Simulation summary

According to the study of adsorption in HSE06 (starting from r2SCAN's structures), a (102)-oriented Ga4GeSb2Te surface (I-42m, #121) has a CO adsorption energy (HSE06) of -0.22 eV.

According to DFT (r2SCAN), the (100) surface of Ag16Mg8Ge7O28(CO4) (I-4) (remark: perhaps lowered by a distortion) has a surface energy per unit area of 1.14 J/m2.

According to r2SCAN+rVV10, LiGd2S3 (C2/c, #15) has a formation energy from the elements of -2.16 eV atom⁻¹.

At the r2SCAN+rVV10 level, Hg(SH)Br (P63mc, #186) shows a magnetic moment of 0.00 μ_B/atom.

At the r2SCAN+rVV10, averaged at 300 K level, rubidium aluminate (Fd-3m, #227) shows an average hole effective mass of 2.00 m_e.

As measured, PbS (Fm-3m) has a volume of 25.98 Å³/atom (200 K, diffraction). According to r2SCAN+rVV10, lead(II) sulfide (Cmcm, #63) has a volume of 25.8 Å^3/atom.

According to r2SCAN+rVV10, La3Ni4P4 (Immm, #71) has an incompressibility of 125 GPa.

At the DFT (r2SCAN) level, a (301)-oriented Fe4Co5 surface (I4/mmm, #139) shows a work function Φ of 4.87 eV.